DFT-PBEsol gives the Co-Re-Ga compound Co2ReGa (Fm-3m) an E_f of 0.07 eV per atom. DFT (LDA) gives the Ni-Cu-Sn compound Ni3Cu3Sn2 (Pmm2) (+1.2% equibiaxial strain in (001)) a lattice constant a of 4.245 Å, a unit cell dimension b of 5.357 Å, a lattice parameter c of 4.488 Å, a volumetric mass density of 9.829 g/cm3, an average nearest-neighbour interatomic distance of 2.539 Å and a shortest bond length from Ni to its first coordination sphere of 2.551 Å. DFT-PBEsol predicts that silver copper sulfide (AgCuS) (Cmcm) (under 15 GPa) has a mean atomic volume of 13.6 Å³ per atom. When AgCuS (Cmcm) at ambient pressure is measured, the volume is 18.00 Å³/atom (diffraction). DFT-PBE predicts that Cs1 Lu1 O8 S2 (C2/m) (+1.5% equibiaxial strain in (100)) has an elastic strain energy of 0.856 meV atom⁻¹ and an average in-plane stress (σxx + σyy)/2 (tensile > 0) of 0.756 GPa. mBJ gives indium aluminum phosphide (In5AlP6) (Pm) a harmonic mean of the directional hole effective masses of 0.274 m_e. DFT-PBE predicts that fluorite-type CoSi2 (-1.5% equibiaxial strain in (001)) has a volumetric mass density of 5.019 g/cm3, an average nearest-neighbour interatomic distance of 2.313 Å, a shortest bond length from Si to its first coordination sphere of 2.313 Å, a longest Si–neighbour distance in the first coordination sphere of 2.313 Å and an εzz (z normal to the (001) plane) of 2.063 %. Measurements on unstrained CoSi2 (cubic, Fm-3m) find a density of 4.9 g/cm³ (298 K). Tersoff (force field) predicts that Ge1 Si5 (Pmma) (under 1.5 GPa) has a lowest optical phonon frequency at Γ (imaginary shown as negative) of 87.78 1/cm. DFT (r2SCAN) gives the Ti-Co-Al compound TiCo2Al (P4/mmm) (-3% uniaxial strain parallel to [001]) a mean atomic volume of 12.1 Å³ per atom. DFT (r2SCAN) predicts that the Ag-In compound AgIn (P4/mmm) has an E_f of 0.01 eV per atom. DFT-PBE predicts that LuNiCuAs (I41/amd) has a magnetization M of 0.00 Bohr magnetons per atom. GW (G0W0@PBE) gives wurtzite ZnTe (P63mc) a computed band gap Eg of 2.08 eV. When ZnTe (P63mc) is measured, the band gap is 2.3 eV (nanostructure, micro-photoluminescence of single nanowires at room temperature). DFT (r2SCAN) gives sodium niobium selenide (NaNbSe2) (P6_3/mmc) (+2.4% equibiaxial strain in (0001)) a me* of 0.63 m_e. hybrid DFT (HSE06) predicts that a two-dimensional crystal of hafnium titanium sulfide (HfTiS6) (biaxially strained in plane by +1%) has a computed Eg (direct) of 1.540 eV. PBE+D3(BJ) gives W4S7Se (P3m1) (+0.8% biaxial strain in the (0001) plane) a lattice constant a of 3.194 Å, a lattice parameter c of 24.38 Å, a volumetric mass density of 8.007 g/cm3, an average nearest-neighbour interatomic distance of 2.424 Å, a shortest bond length from W to its first coordination sphere of 2.408 Å and a longest W–neighbour distance in the first coordination sphere of 2.526 Å. GW (G0W0@PBE) gives hexagonal GaP a computed band gap Eg of 1.86 eV. Experimentally, GaP (P63mc) has a band gap of 2.19 eV (nanostructure, film, 10 K, photoluminescence excitation). MACE-MPA-0 (machine-learned potential) gives hafnium vanadium selenide (HfV3Se8) (P1) a lowest optical phonon frequency at Γ (imaginary shown as negative) of 53.10 1/cm. DFT (r2SCAN) gives Sc5BN6 (P3m1) a volumetric mass density of 3.341 g/cm3, an average nearest-neighbour interatomic distance of 1.971 Å, a lattice constant a of 3.474 Å, a lattice parameter c of 15.20 Å and an avg. NN distance at the Sc site (4 neighbors) of 2.089 Å. SevenNet-l3i5 (machine-learned potential) predicts that Fe (Fm-3m) has a longitudinal wave velocity of the polycrystalline aggregate of 4.971 km/s, a polycrystalline transverse sound velocity of 2.814 km/s and a ΘD (elastic) of 423.3 K. When Fe (Im-3m) is measured, the longitudinal speed of sound is 5.85 km/s (polycrystal, 293 K). When Fe (bcc, Im-3m) is measured, the transverse speed of sound is 3226 m/s (polycrystal). When Fe (phase not stated) is measured, the Debye temperature is 453 K (32 to 95 K, calorimetric, heat capacity Debye fit). DFT-PBEsol predicts that Ba3ZrTi2O9 (P4mm) has an E_f of -3.30 eV per atom. HSE06@PBE predicts that lanthanum yttrium lutetium oxide (La2YLuO6) (P3m1) has a computed band gap Eg of 5.94 eV. DFT (LDA) predicts that the Co-Pt compound Co3Pt2 (C2/m) has an average DOS within approximately ±0.2 eV of the Fermi level of 1.038 states/eV per atom, a degree of spin polarisation around EF of -54.46 % and a max. atomic spin moment ms of 1.714 μB. DFT-PBE gives CuAu-type LiBi a ⟨vF⟩ of 13.29 10⁵ m/s. DFT-PBEsol predicts that rock salt InSe (Fm-3m) (under 1 GPa) has an average DOS within approximately ±0.2 eV of the Fermi level of 0.468 states/eV per atom. DFT (LDA) predicts that Ti2Se3Te (P3m1) (+1% biaxial strain in the (0001) plane) has a D(EF) of 0.486 states/eV per atom and an average in-plane stress (σxx + σyy)/2 (tensile > 0) of 1.157 GPa. DFT (LDA) predicts that B2 N3 Sc1 (C2/m) (remark: doubtful: the cells may differ in a second way, such as a distortion that only some of them made, so their differences needn't come from the stated change) has an E_f of -1.27 eV per atom. PBE+rVV10L predicts that a sheet of SiSe2 has an ionization potential of 5.68 eV. DFT-PBEsol predicts that lead hafnium niobium oxide (Pb2HfNbO6) (P4/mmm) has a mean atomic volume of 13.5 Å³ per atom. DFT-PBE gives zinc-blende ZnS (F-43m) an E_f of -0.80 eV per atom. In the lab, it shows a formation enthalpy of -206 kJ/mol (298 K, thermochemical tables). DFT (LDA) gives WMoN2 (P3m1) (P3m1 order with 6% unlike pairs) an average DOS within approximately ±0.4 eV of the Fermi level of 0.364 states/eV per atom and an energy relative to the P3m1 ordering with 12% unlike pairs of 3.017 meV atom⁻¹. PET-OMat-S+D3(BJ) (machine-learned potential) predicts that Ga4TeSe2S (P3m1) has a VRH shear modulus G of 17.08 GPa, a Young's modulus E in the Hill approximation of 42.99 GPa, a single-crystal elastic constant C11 of 83.19 GPa, a single-crystal elastic constant C12 of 23.03 GPa, a single-crystal elastic constant C13 of 10.59 GPa and a single-crystal elastic constant C33 of 37.24 GPa. DFT-PBEsol predicts that C1 Cr2 N1 Nb2 (P4mm) (-1.5% uniaxial strain parallel to [100]) has a mean atomic volume of 11.0 Å³ per atom. DFT (r2SCAN) gives magnesium zinc oxide (Mg3Zn5O8) (P3m1) (P3m1 site ordering, fraction of unlike pairs = 12%) (remark: doubtful: it includes the strain energy of another functional's geometry) an energy relative to the P3m1 ordering with 25% unlike pairs of 1.132 meV atom⁻¹.